DFT results

trigonal CuNiIn3 [P3m1, no. 156] (cell parameters taken from PdNiIn3) was studied in hybrid DFT (HSE06), where its density of states N(E) averaged over approximately EF ± 0.2 eV equals 0.207 states/eV per atom. Within DFT-PBEsol, orthorhombic MgCdZn2Te4 [Amm2, no. 38] is found to have a conduction-band effective mass of 0.11 m₀. tetragonal CaZrP [P4/nmm, no. 129] was studied in DFT (r2SCAN), where its V/N equals 22.1 Å3/atom. Within DFT (r2SCAN), BaPdO3 [P6322] is found to have a ΔHf of -1.65 eV/atom. trigonal Mg3Cd3Se5Te [P3m1, no. 156] was studied in DFT-PBEsol, where its calculated band gap equals 0.47 eV. Within GFN1-xTB (tight binding), orthorhombic Ga5N4P [Imm2, no. 44] is found to have a Debye temperature from elastic constants of 418.3 K. monoclinic ScAsSe3 [P2_1/m, no. 11] was studied in DFT-PBEsol (remark: doubtful: differences from other cells or methods may come from unequal k-meshes, smearings or other settings), where its static relative permittivity equals 53.8. Within DFT-PBEsol, monoclinic Fr2Li2Hg2Te3Se [C2, no. 5] is found to have a hole effective mass (harmonic mean over directions) of 0.300 m₀, a polycrystalline shear modulus in the Voigt-Reuss-Hill approximation of 12.29 GPa, a Hill Young's modulus EH of 30.99 GPa, a maximum phonon frequency at Γ (simulation cell) of 279.8 cm-1, a mixing energy relative to FrLiHgSe2 and FrLiHgTe2 in the I-4m2 structure of 5.744 meV per atom and a Voigt-Reuss-Hill Poisson ratio ν_VRH of 0.261. monoclinic Mg5Se2STe2 [Cm, no. 8] was studied in DFT-PBEsol, where its V/N equals 28.0 Å3/atom. MgSnS3 [Pnma] was studied in DFT (r2SCAN), where its conduction-band effective mass equals 0.26 m₀. orthorhombic bismuth metasilicate [Cmc2_1, no. 36] (uniaxially strained by -3% along [100]) was studied in optB88-vdW, where its ΔE vs. the undeformed cell equals 4.150 meV per atom and its uniaxial tensile stress (negative in compression) equals -2.986 GPa. Within DFT (r2SCAN), tetragonal Ga2TeS2 [I4_1md, no. 109] is found to have a static relative permittivity of 8.4. tetragonal GaAl2BN4 [I-42m, no. 121] (-2% (001) biaxial strain) was studied in DFT-PBEsol, where its directionally averaged long-wavelength refractive index equals 2.274 and its optical birefringence (extraordinary minus ordinary) equals -0.045. monoclinic AgBrCl [P2_1/m, no. 11] was studied in rev-vdW-DF2 (remark: doubtful: it includes the strain energy of another functional's geometry), where its ΔHf equals -0.47 eV/atom. Within DFT (r2SCAN), velikite (Cu2HgSnS4) is found to have a V/N of 21.3 Å3/atom. Within DFT-PBEsol, trigonal SrMgCdH6 [P312, no. 149] is found to have a hole effective mass (harmonic mean over directions) of 0.591 m₀, a polycrystalline shear modulus in the Voigt-Reuss-Hill approximation of 16.91 GPa, a Hill Young's modulus EH of 44.19 GPa, a maximum phonon frequency at Γ (simulation cell) of 1305 cm-1, a Voigt-Reuss-Hill Poisson ratio ν_VRH of 0.306 and an aggregate compressional wave velocity VP of 4.340 km s⁻¹. Within DFT-PBEsol, tetragonal NdCuP2 [I-4m2, no. 119] is found to have a ΔHf of -0.88 eV/atom. CuAl3As2Se2 [P-4m2] was studied in DFT-PBEsol, where its V/N equals 22.1 Å3/atom. tetragonal Lu4N3 [I4/mmm, no. 139] was studied in DFT (r2SCAN), where its V/N equals 15.3 Å3/atom. Within DFT (r2SCAN), rhombohedral LuRhH6 [R-3m, no. 166] (cell parameters taken from LaRhH6) (remark: without LO-TO splitting) is found to have a top zone-centre optical mode of 2003 cm-1. Within SevenNet-l3i5 (machine-learned potential), monoclinic La2Fe2Al2C [C2/m, no. 12] is found to have a polycrystalline shear modulus in the Voigt-Reuss-Hill approximation of 30.96 GPa, a Hill Young's modulus EH of 83.42 GPa, a Voigt-Reuss-Hill Poisson ratio ν_VRH of 0.347, an aggregate compressional wave velocity VP of 4.764 km s⁻¹, an isotropic aggregate VS of 2.306 km s⁻¹ and a Debye temperature from elastic constants of 291.4 K. orthorhombic Cs2AgAuTe2 [Amm2, no. 38] was studied in DFT-PBEsol, where its V/N equals 35.7 Å3/atom. Within hybrid DFT (HSE06), rhombohedral magnesium metasilicate (MgSiO3) [R32, no. 155] is found to have a ΔHf of -2.76 eV/atom. Measurements on MgSiO3 (orthoenstatite, Pbca) find a formation enthalpy of -1546 kJ/mol, or -3.2052 eV/atom (298 K). trigonal Sr2CaSe3 [P-3m1, no. 164] was studied in WC, where its conduction-band effective mass equals 0.39 m₀. monoclinic La2Y2TeSe3At4 [Cm, no. 8] was studied in r²SCAN+D3(BJ)-ATM, where its ΔHf equals -1.90 eV/atom. Within AM05, CaZn7S5Se3 [P3m1] is found to have a hole effective mass (harmonic mean over directions) of 0.409 m₀. cubic wolfram (W) [Im-3m, no. 229] (uniaxially strained by +0.75% along [110]) was studied in OFR2, where its density of states N(E) averaged over approximately EF ± 0.2 eV equals 0.441 states/eV per atom, its mean carrier speed at the Fermi energy equals 8.158 10⁵ m/s, its unscreened plasma energy averaged over polarisation directions equals 7.537 eV, its orientation-averaged ρλ product equals 8.481 10⁻¹⁶ Ω m², its ΔE vs. the undeformed cell equals 0.985 meV per atom and its uniaxial tensile stress (negative in compression) equals 2.817 GPa. Measurements on W (Im-3m) find a product of resistivity and mean free path of 10.1 10⁻¹⁶ Ω m² (film, by Fuchs' model, Fuchs-Sondheimer fit of resistivity against thickness). Measurements on unstrained W (Im-3m) find a plasma energy of 6.41 eV (Drude fit by eye to infrared optical constants). Within hybrid DFT (HSE06), hexagonal Mo3Rh2Co [P-6m2, no. 187] (under an applied pressure of 8 GPa) (remark: doubtful: the run may have ended in a false, metastable or unconverged electronic or spin state) is found to have a maximum atom-resolved spin moment of 1.991 μB. Within LAK, trigonal GeSi3 [P3m1, no. 156] (+2.4% (0001) biaxial strain) is found to have a calculated band gap of 0.93 eV. cubic Ni7Hg [Fm-3m, no. 225] was studied in DFT (r2SCAN), where its V/N equals 11.7 Å3/atom. monoclinic AlGa3GeSb2Te [Cm, no. 8] was studied in DFT-PBEsol (remark: doubtful: the gap is so narrow that the bands may be inverted), where its hole effective mass (harmonic mean over directions) equals 0.172 m₀. Within hybrid DFT (HSE06), tetragonal Ti2CrH2 [I4/mmm, no. 139] is found to have a calculated band gap of 0.00 eV.